Computed values

2H-SnS2, two-dimensional crystal, layer count 4 by PBE+D3(BJ) => cleavage energy Ecl 0.34 J m⁻²
WSnTe4 (Imma), (110) surface, 11.1 Å film by r2SCAN meta-GGA => average distance from each atom to its closest neighbor 2.708 angstrom, film thickness t from the outermost nuclear positions 9.906 angstrom, minimum distance between any two atoms 2.548 angstrom
orthorhombic GeSe2 (010) (Fdd2, no. 43), 15.5 Å slab by PBE+D3 => ionisation energy 5.75 eV
GeSi2O6 (C2), neutral Ge-on-Si antisite, 36-atom cell, from the pure elements by r2SCAN meta-GGA => formation enthalpy 3.82 eV
trigonal TaVC (11-20) (P3m1, no. 156), 7.6 Å slab by DFT (PBEsol) => density of states N(E) averaged over approximately EF ± 0.2 eV 0.786 states/eV per atom
9R Li (R-3m, no. 166) by DFT (PBEsol) => lattice parameter a 3.057 angstrom, lattice parameter c 22.30 angstrom [expt.: a = 3.101, c = 22.765 Å (20 K, diffraction)]
tetragonal AuInSn2 (110) (P4/mmm, no. 123), 7.3 Å slab by DFT (PBEsol) (remark: doubtful) => density of states N(E) averaged over approximately EF ± 0.2 eV 0.515 states/eV per atom
Al3Se2S, sheet by DFT (PBE) => ionisation energy 5.91 eV